Computed values

Sc2AlN3 (space group Cmcm); HSE; calculated minimum direct band gap 1.704 eV; hole effective mass m_h* harmonically averaged over directions 0.385 mₑ
ZrTi2W (space group P4/mmm); r²SCAN; resistivity–mean free path product in the basal plane 5.662 10⁻¹⁶ Ω m²; ρλ figure of merit for c-axis transport 11.62 10⁻¹⁶ Ω m²
HgGePAs (space group I212121); GGA-PBEsol; bulk modulus K 67 GPa
YTi2Mn3 (space group P4/mmm); LDA (remark: doubtful); magnetic moment 0.8 μB/atom
Na2MgSnTe4 (space group P2/m); r²SCAN; lowest zone-centre optic mode frequency (negative when imaginary) 42.17 1/cm
Sc4AlIn3O12 (space group P-1); GGA-PBEsol; electron effective mass m* 0.47 mₑ
Ta3VRh4 (space group I4/mmm); PET-OMat-S (machine-learned potential); bulk modulus K 221 GPa
TaSn3S5TeSe2 (space group Pm); r²SCAN; calculated band-gap energy 0.0 eV
Ru2CuZn (space group P4mm); rev-vdW-DF2; density of states N(E) averaged over approximately E_F ± 0.2 eV 0.511 states/eV per atom; ⟨v_F⟩ 4.377 10⁵ m/s
K2MnCl4Br2 (space group I4/mmm); HSE; calculated band-gap energy 1.3 eV
YWN3 (space group P2_1/m); LDA (remark: doubtful: it includes the strain energy of another functional's geometry); E_form -1.3 eV per atom
BaPb3SbSe2Br (space group Immm); HSE; E_form -0.8 eV per atom
Y2S3 (space group C2/c), on the lattice of Sc2S3; HSE; calculated band-gap energy 1.8 eV; vs experimental value: unstrained Y2S3 (monoclinic, P21/m): band gap = 2.58 eV
AuAgIn (space group P4/nmm); PET-OMat-S (machine-learned potential); C44 14.73 GPa; Poisson's ratio (Voigt–Reuss–Hill average) 0.446
Ti2AgH2 (space group I4/mmm); HSE; calculated band-gap energy 0.0 eV
WSSe (space group P-3m1), biaxially strained by -0.8% in the (0001) plane; HSE06+D3(BJ); calculated minimum direct band gap 2.238 eV; vs experimental value: WSSe (alloy, P63/mmc): optical gap = 1.77 eV (1 layer, micro-photoluminescence peak)